Simulation summary

At the LDA level, LaMnTiGe2 (space group I-4m2) shows a net spin moment of 0.27 μ_B/atom.
At the PBEsol level, Co3 Ga6 Ni2 Rh1 (space group I4/mmm) ((110)-plane biaxial strain: -3%) shows a net spin moment of 0.00 μ_B/atom.
At the HSE06 level, Co1 F6 Rb2 (space group Fm3̄m) (-3.6% [001] uniaxial strain, lateral dimensions fixed) shows a net spin moment of 0.11 μ_B/atom.
According to mBJ, Ni2SiO4 (space group Fd-3m) (at 20 GPa) has a net spin moment of 0.57 μ_B/atom.
At the r2SCAN+rVV10 level, Hf2 S5 Se1 V1 (space group Cm) shows a net spin moment of 0.11 μ_B/atom.
According to SOGGA, Na3 O4 Pu1 (space group Fmmm) has a net spin moment of 0.38 μ_B/atom.
At the LDA level, Ba1 Ir1 O6 Pb1 (space group P312) shows a net spin moment of 0.00 μ_B/atom.
At the PBEsol level, Gd3 O7 Ru1 (space group Cmcm) (-2.25% biaxial strain in (010), no Poisson relaxation) shows a net spin moment of 2.18 μ_B/atom.
At the HSEsol level, Ba1 Er2 O5 Pd1 (space group Immm) shows a net spin moment of 0.80 μ_B/atom.
At the HSE06 level, Co2 Fe6 Mn1 Ni1 (space group P4mm) (remark: doubtful: the cell isn't fully relaxed) shows a net spin moment of 2.61 μ_B/atom.
At the HSE06 level, M'-type GdTaO₄ shows a net spin moment of 1.17 μ_B/atom. Measurements on GdTaO4 (C2/c) find a saturation moment per atom of 1.147 μB (powder, saturating magnetisation at 2 K and 9 T).
At the LDA level, VReFe4 (space group F-43m) (-1% biaxial strain in the (001) plane) shows a net spin moment of 0.48 μ_B/atom.
According to LDA, Al1 Fe1 Ge1 (space group I4mm) has a net spin moment of 0.33 μ_B/atom.
According to MS-B86bl, Fe1 Mg2 N4 P1 (space group Fmm2) has a net spin moment of 0.00 μ_B/atom.
According to r2SCAN, VNiSi (space group P-62m) (remark: not the ground state) has a net spin moment of 0.51 μ_B/atom.
At the HLE17 level, Cr1 Cu1 O4 (space group Cmcm) (uniaxial strain ∥ [100]: +1.6%) shows a net spin moment of 0.17 μ_B/atom.
At the AM05 level, Ba1 Cu2 Fe1 S4 (space group I4̄2m) shows a net spin moment of 0.50 μ_B/atom.
According to OFR2, Co7 Sn1 (space group Fm3̄m) (at the lattice parameters of Pd₇Sn) has a net spin moment of 1.52 μ_B/atom.
At the mTASK level, TlNiAlF6 (space group P312) (+2.4% biaxial strain in the (0001) plane) shows a net spin moment of 0.22 μ_B/atom.
According to optB88-vdW, Fe1 Pd2 (space group Pnma) has a net spin moment of 1.25 μ_B/atom.
At the HSE06 level, Fe6 Ge4 Nb1 Si2 (space group P6/mmm) shows a net spin moment of 0.00 μ_B/atom.
According to PBEsol+SOC, Bi1 Ga1 Ni2 O6 (space group R3) has a net spin moment of 0.20 μ_B/atom.
At the PBEsol+SOC level, Ir1 Si2 Ti1 Y2 (space group P4̄m2) shows a net spin moment of 0.15 μ_B/atom.
According to HSE06, Ba2 Mn1 O6 Te1 (space group P4/mmm) (P4/mmm site ordering, fraction of unlike pairs = 67%) has a net spin moment of 0.48 μ_B/atom.
At the PBEsol level, Fe2 Se6 Sr1 (space group P3̄1m) (at a pressure of 0.5 GPa) (remark: doubtful: the cell's symmetry or starting geometry may have kept it from a lower structure) shows a net spin moment of 0.18 μ_B/atom.
At the BEEF-vdW level, Cr1 Pt3 Se8 (space group C2/m) shows a net spin moment of 0.23 μ_B/atom.
According to r2SCAN+D3(BJ), S2 Se4 V1 Zr2 (space group P3m1) has a net spin moment of 0.12 μ_B/atom.
According to TASK, Al4 Cr3 (space group I4/mmm) has a net spin moment of 0.30 μ_B/atom.
At the PBEsol+SOC level, Al2 Pd5 U1 (space group I4/mmm) shows a net spin moment of 0.21 μ_B/atom.
At the mBEEF level, Ba1 Fe1 O6 S1 (space group P312) shows a net spin moment of 0.22 μ_B/atom.
According to PBEsol, Al3 Co2 Mn1 (space group P4/mmm) has a net spin moment of 0.30 μ_B/atom.
At the PBEsol level, Fe6 Ni1 Pt5 (space group Immm) (+2% biaxial strain in (100), no Poisson relaxation) shows a net spin moment of 1.63 μ_B/atom.